Calculated properties

Compound; Symmetry; System; Method; Remark; Result; measured
MoTa2W3; Cmm2; -; DFT-LDA; -; formation energy per atom -0.05 eV per atom; -
WIr2Cu; I4/mmm; -; BLYP; -; "average DOS within approximately ±0.2 eV of the Fermi level 0.467 states/eV per atom; Fermi velocity averaged over the Fermi surface 5.563 10⁵ m/s"; -
Hg2Ga2Se3Te; R3m; lattice parameters set to In2Ga2Se3Te values; optB86b-vdW; -; average DOS within approximately ±0.2 eV of the Fermi level 0.415 states/eV per atom; -
ZrTiSi; P4/nmm; -; PET-MAD-S 1.6 (machine-learned potential); -; "Voigt–Reuss–Hill shear modulus 53.73 GPa; Hill Young's modulus E_H 138.9 GPa; energy relative to the P-62m phase 19.28 meV/atom; Poisson's ratio (Hill) 0.293"; -
In2SbAlP3As; Pm; -; DFT (PBEsol); -; average volume per atom 24.8 Å3/atom; -
Cu4PtAl5; P4/mmm; -; rSCAN; doubtful: it includes the strain energy of another functional's geometry; formation energy per atom -0.34 eV per atom; -
YPd2Ga; Fm-3m; -; DFT (PBEsol); -; "average DOS within approximately ±0.2 eV of the Fermi level 0.499 states/eV per atom; Fermi velocity averaged over the Fermi surface 6.623 10⁵ m/s; C11 146.0 GPa; C12 112.8 GPa; C44 -12.16 GPa; direction-averaged Drude plasma frequency 5.728 eV"; -
BaIn2Ga2; I4/mmm; -; PET-OMat-S (machine-learned potential); -; formation energy per atom -0.41 eV per atom; -
GaAl3As4; P-3m1; -; DFT (PBEsol); -; average DOS within approximately ±0.2 eV of the Fermi level 0.297 states/eV per atom; -
2H-WS2; P63/mmc; -3% uniaxial strain along [1-100]; rev-vdW-DF2; -; calculated E_g (direct) 1.940 eV; unstrained WS2 (P63/mmc): smallest direct gap = 2.0 eV (300 K, A exciton transition energy, exciton binding not added)
Mg4HgSeTe4; Imm2; -; PET-OMAD-S (machine-learned potential); -; bulk modulus K 36 GPa; -
FrCsPb2F6; Fm-3m; biaxial ε_∥ = -2.4%, (111) plane; DFT (PBEsol); -; "total energy per atom referenced to zero strain 3.876 meV/atom; average in-plane stress (tensile positive) -1.123 GPa"; -
Ni6BSi2; P-62m; -; MACE-MPA-0 (machine-learned potential); -; average volume per atom 10.3 Å3/atom; volume = 10.38 Å³/atom (diffraction)
CoTe5; P2/m; -; HSE06 hybrid DFT; doubtful: it relaxed to a cell whose proportions differ from the given one's by over 8%; average DOS within approximately ±0.2 eV of the Fermi level 0.487 states/eV per atom; -
MnFe5; P2/m; -; r2SCAN meta-GGA; doubtful: the cell isn't fully relaxed; average volume per atom 11.6 Å3/atom; -
Ca2HfOS3; Immm; -; HSE06 hybrid DFT; -; lowest optical-branch frequency at the BZ center (negative for an imaginary mode) -123.9 cm^-1; -
YIn2AlN4; Cmmm; -; HSE06 hybrid DFT; -; calculated E_g (direct) 1.534 eV; -
Pd6In3Hf2Ga; Cmmm; -; r2SCAN meta-GGA; -; "theoretical density 11.28 g/cm^3; nearest-neighbor distance averaged over all atoms 2.750 angstrom; a-axis lattice constant 4.646 angstrom; unit-cell parameter b 13.70 angstrom; unit-cell edge length c 6.522 angstrom; mean bond length at the Hf site for 8-fold coordination 2.757 angstrom"; -
NbMoVCrC2; P4mm; -; DFT (PBEsol); -; "average DOS within approximately ±0.4 eV of the Fermi level 0.596 states/eV per atom; highest Gamma-point phonon wavenumber of the calculated cell 710.6 cm^-1; energy relative to the composition-weighted average of NbMoCr2C2 and NbMoV2C2 in their P4mm forms -26.25 meV/atom"; -
MgCuAl; Imma; -; r²SCAN+SOC; -; average volume per atom 15.6 Å3/atom; -
LaCoGa3; I4mm; -; WC; -; average DOS within approximately ±0.2 eV of the Fermi level 0.810 states/eV per atom; -
RbCsZnO2; I4mm; -; BLYP; -; calculated band gap E_g 1.95 eV; -
Mg3ZnGe2O8; P-3m1; lattice parameters set to Mg3ZnSi2O8 values; r2SCAN meta-GGA; -; "nearest-neighbor distance averaged over all atoms 1.823 angstrom; mean distance d_avg of the 4 nearest atoms from the Ge site 1.753 angstrom"; -
TaNb2Te6H3; Cm; -; HSE06+D3(BJ); -; formation energy per atom -0.59 eV per atom; -